Calculated properties

HfZrTaWSi2 (Pmn21, No. 31) | MACE-MPA-0 (machine-learned potential) | transverse speed of sound in a polycrystal 3.100 km/s | elastic Debye temperature 398.1 K
Ti4MoAl3 (Cm, No. 8), Si_Al center (next to 4 Al, 2 Mo and 6 Ti), 1 out of 15 | HSE06 | density of states within about 0.4 eV of the Fermi level 0.546 states/eV per atom
Ni3Si4 (R-3m, No. 166), Al_Si center (6-fold site), 1 out of 16 | PET-OMAD-S (machine-learned potential) | substitution energy -0.08 eV
BaLaNiBiO6 (Cm, No. 8), P_Bi center, 1 out of 4 | r2SCAN+rVV10 | net spin moment of the cell 8 μB | largest spin moment on one atom 1.653 μB
InGeTe3 (P-31m, No. 162), nanosheet, 1 monolayer | PET-OMat-S+D3(BJ) (machine-learned potential) | formation energy -0.08 eV/atom
HfNi2Si2(100) slab (I4/mmm, No. 139), thickness t = 7.4 Å | SevenNet-l3i5 (machine-learned potential) | surface energy 1.68 J/m2
LuPo (Fm-3m, No. 225) | r2SCAN | lattice constant a 6.209 Å | density 10.65 g/cm³ | mean distance to the nearest neighbour 3.104 Å | shortest distance between two atoms 3.104 Å; vs lab value: a = 6.159 Å (X-ray diffraction)
AlHfNbO6(100) slab (P42nm, No. 102), thickness t = 7.0 Å | HSE06 | surface energy 1.20 J/m2
ScPtIn2(100) slab (I4/mmm, No. 139), thickness t = 4.5 Å | r2SCAN (remark: doubtful) | density of states within about 0.2 eV of the Fermi level 0.667 states/eV per atom
La8Ge5Te (I-4), neutral La vacancy (9-fold site), 28-atom cell, from the pure elements | WC (remark: doubtful: it includes the strain energy of another functional's geometry) | formation energy 2.45 eV
pucherite (BiVO4) | MACE-MPA-0 (machine-learned potential) | volume 13.7 Å³/atom; vs lab value: volume = 13.51 Å³/atom (diffraction)
Ti2HgCl4 (C2/m, No. 12), Br_Cl center (site 2 of 2), x_Br = 6.25% | vdW-DF-cx (remark: doubtful: it relaxed to a cell whose proportions differ from the given one's by over 8%) | theoretical gap between filled and empty levels 0.193 eV
YZr2Ni9 (R-3m, No. 166) | N12 | density of states within about 0.4 eV of the Fermi level 0.972 states/eV per atom
RuRhPt2Al4 (P4mm) | PBEsol | bulk modulus 210 GPa
BaSiGe (Amm2) | PBEsol | theoretical band gap 0.00 eV
Mg3V2O8 (Cmce, No. 64), Cu_V center, 1 out of 4 | HSE06 | theoretical widest gap near the Fermi level 2.241 eV | theoretical gap between filled and empty levels 2.241 eV | net spin moment of the cell 4 μB | largest spin moment on one atom 0.979 μB; vs lab value: undoped Mg3V2O8 (Cmce): optical gap = 3.85 eV (fundamental absorption boundary, optical absorption)
Nb5Se4 (I4/m, No. 87) | HSE06 (remark: doubtful: the average over energy may be far from the value at the Fermi level itself, and can even change the other way) | density of states within about 0.4 eV of the Fermi level 0.407 states/eV per atom
ordered GaAs0.8Sb0.2(100) slab (I-4m2, No. 119), thickness t = 6.1 Å | HSE06 | electron affinity 4.55 eV
Y4BiTe3 (I4/mmm, No. 139), neutral Bi_Te center (site 1 of 2), relative to the pure elements, supercell of 40 atoms | r2SCAN+SOC | formation energy 0.73 eV
Co2Fe (I4/mcm, No. 140) | vdW-DF-cx | net magnetic moment 1.53 μB/atom
WPt5Zn4(110) slab (P4/mmm, No. 123), thickness t = 7.9 Å | HSE06 | density of states within about 0.2 eV of the Fermi level 0.308 states/eV per atom
Cs2SiH6 (Fm-3m, No. 225), neutral V_Si center, relative to the pure elements, supercell of 36 atoms | HSE06 (remark: doubtful: it includes the strain energy of another functional's geometry) | formation energy 2.12 eV
Ag2Al (P-62m), neutral Al vacancy (site 2 of 2), 27-atom cell, Al-rich | PET-OMAD-S (machine-learned potential) | formation energy 0.76 eV
PH4Br (P4/nmm, No. 129) | rVV10 | volume 13.0 Å³/atom
HfS2 (R-3m, No. 166), nanosheet, 1 monolayer | r2SCAN+rVV10 | cleavage energy 0.26 J/m2
Ir8Pt(100) slab (I4/mmm, No. 139), thickness t = 4.1 Å | r2SCAN | work function 4.83 eV
NbRu2Pt (P4/mmm), Mo substituting for Nb, 1 in 8 | r2SCAN | lattice constant a 3.917 Å | lattice constant c 3.835 Å | mean distance from the doped site to its 12 nearest neighbours 2.724 Å | change in volume per atom -0.382 %
LaPd8Cu4 (C2/m, No. 12), neutral V_Pd center (14-fold site), 26 atoms/cell | PBEsol | density of states within about 0.4 eV of the Fermi level 0.772 states/eV per atom
BiSbSSeTe (C2/m, No. 12) | r2SCAN+rVV10 (remark: doubtful: it includes the strain energy of another functional's geometry) | energy of mixing from Sb2SSeTe and Bi2SSeTe in the C2/m structure -7.357 meV/atom
La4SbP2Se (P2/m, No. 10), neutral O_i center, relative to the pure elements, supercell of 32 atoms | SevenNet-0 (machine-learned potential) | formation energy -3.15 eV
La2Pd4GaAs3 (C222, No. 21), In_Pd center (site 3 of 3), 1 out of 12 | HSE06 (remark: doubtful: it includes the strain energy of another functional's geometry) | substitution energy 1.78 eV
Sc2Co2Zn(100) slab (Immm, No. 71), thickness t = 9.8 Å | HSE06 | work function 3.84 eV